First-principles data

| Formula | Symmetry | lab value | Functional | Remark | Result |
|---|---|---|---|---|---|
| alpha-Ti | P6_3/mmc | shear modulus 43.4 GPa (single crystal, Hill average of measured single-crystal constants), Young's modulus 110 GPa (annealed), Poisson's ratio 0.34 (>99% pure), C11 162.4 GPa (single crystal), C12 92 GPa (hcp alpha, single crystal, ultrasonic), C13 69.4 GPa (single crystal) | vdW-DF-cx | - | isotropic shear modulus 47.6 GPa; polycrystalline elastic modulus E 126 GPa; isotropic Poisson ratio ν 0.324; stiffness matrix element C11 185 GPa; stiffness matrix element C12 86.7 GPa; stiffness matrix element C13 82.4 GPa |
| sphalerite (SZn) | - | bulk modulus 77.1 GPa (cubic) | PBE0 | - | bulk modulus 76 GPa |
| barium cobalt fluoride (BaCoF4) | Cmc2_1 | - | LDA | in its own antiferromagnetic order | magnetic moment per atom 0.00 μ_B/atom |
| Fe2P-type Pt2Ge | P-62m | - | RPBE | - | average volume per atom 16.2 Å³ per atom |
| cobalt boride (Co2B) | I4/mcm | - | r2SCAN+rVV10 | - | cohesive energy 5.62 eV per atom |
| rutile O2Ti | - | formation enthalpy -943.9 kJ/mol (298 K, CODATA review of thermochemical data) | vdW-DF3-opt2 | - | formation energy -3.25 eV per atom |
| bertrandite Be4H2O9Si2 | - | volume 8.94 Å³/atom (diffraction) | revTPSS | - | average volume per atom 9.1 Å³ per atom |
| rock-salt TiC | Fm-3m | C44 178 GPa (single crystal, 298 K) | optB86b-vdW | - | stiffness matrix element C33 542 GPa; stiffness matrix element C44 171 GPa; stiffness matrix element C66 171 GPa |